| crystal | symmetry | system | measured | functional | remark | result |
|---|---|---|---|---|---|---|
| TiCaO2Te | P3m1, trigonal | sheared by +6.75% between the [0001] and [1-100] axes | - | r2SCAN | - | density of states within about 0.2 eV of the Fermi energy 0.134 states/eV per atom; strain energy 10.48 meV/atom; shear component of the stress tensor 2.740 GPa |
| Pd2Co5Ni | P3m1, trigonal | +3% (0001) biaxial strain, out-of-plane dimension fixed | - | LDA | - | density of states within about 0.2 eV of the Fermi energy 1.075 states/eV per atom; spin polarization P close to the Fermi level -56.95 %; maximum site-projected spin moment 1.724 Bohr magnetons; strain energy 34.32 meV/atom; mean in-plane stress (negative in compression) 14.95 GPa |
| Pd3PtGe4 | Pm, monoclinic | under biaxial strain of -3% in the (001) plane | - | MS2 | - | density of states within about 0.2 eV of the Fermi energy 0.307 states/eV per atom |
| Nb4CO3 | Pmmm | on the lattice of Nb4CN3 | - | PBEsol | doubtful: the k-mesh, or the interpolation on it, may be too coarse | density of states within about 0.2 eV of the Fermi energy 0.504 states/eV per atom |
| Co6TaTi | P4/mmm, tetragonal | +3.6% strain along [100], no Poisson relaxation | - | RPBE | - | density of states within about 0.2 eV of the Fermi energy 1.261 states/eV per atom; strain energy 14.04 meV/atom; uniaxial stress (tension positive) 10.55 GPa |
| B2 InPd | - | - | - | r²SCAN+SOC | - | density of states within about 0.2 eV of the Fermi energy 0.317 states/eV per atom; Fermi-surface average of vF 11.36 10⁵ m/s |
| Fe2MnSi | Fm-3m, cubic | -2.4% [111] uniaxial strain | - | PBEsol | - | density of states within about 0.2 eV of the Fermi energy 0.989 states/eV per atom; Fermi-surface average of vF 1.315 10⁵ m/s; spin polarization P close to the Fermi level 97.99 %; maximum site-projected spin moment 2.355 Bohr magnetons; strain energy 9.236 meV/atom; uniaxial stress (tension positive) -11.96 GPa |
| Si3CGe2 | P3m1, trigonal | - | - | revPBE | doubtful | density of states within about 0.2 eV of the Fermi energy 0.129 states/eV per atom |
| Pb2MnCa | I4/mmm, tetragonal | at the lattice parameters of SrMnPb2 | - | PBEsol | - | density of states within about 0.2 eV of the Fermi energy 0.758 states/eV per atom; spin polarization P close to the Fermi level -15.46 %; maximum site-projected spin moment 3.967 Bohr magnetons |
| ZrTi2Cr2N5 | R3m | +1% uniaxial strain along [0001] | - | PBE | - | density of states within about 0.2 eV of the Fermi energy 0.360 states/eV per atom; spin polarization P close to the Fermi level -21.65 %; maximum site-projected spin moment 2.347 Bohr magnetons; strain energy 0.858 meV/atom; uniaxial stress (tension positive) 2.965 GPa |
| MoNb2N3 | P-6m2, hexagonal | - | - | WC | - | density of states within about 0.2 eV of the Fermi energy 0.376 states/eV per atom |
| Cu3Au-type Ir3Ta | - | - | - | WC | - | density of states within about 0.2 eV of the Fermi energy 0.378 states/eV per atom; Fermi-surface average of vF 5.897 10⁵ m/s |
| CoSr2TeO6 | I4/m, tetragonal | - | CoSr2TeO6 (P21/c): ordered moment = 2.25 μB (for Co, 4 K, neutron powder diffraction) | PBE | - | density of states within about 0.2 eV of the Fermi energy 0.526 states/eV per atom; spin polarization P close to the Fermi level -99.38 %; maximum site-projected spin moment 2.662 Bohr magnetons |
| RuPdGe | P4/nmm | - | - | LDA | - | density of states within about 0.2 eV of the Fermi energy 1.220 states/eV per atom |
| Al5Co2 | C2/m, monoclinic | under biaxial strain of +2.4% in the (100) plane | - | rev-vdW-DF2 | - | density of states within about 0.2 eV of the Fermi energy 0.443 states/eV per atom |
| Ru3Pt | R-3m, rhombohedral | -4.5% [1-100] uniaxial strain | - | PBEsol | - | density of states within about 0.2 eV of the Fermi energy 1.040 states/eV per atom; Fermi-surface average of vF 5.016 10⁵ m/s; strain energy 50.58 meV/atom; uniaxial stress (tension positive) -26.21 GPa |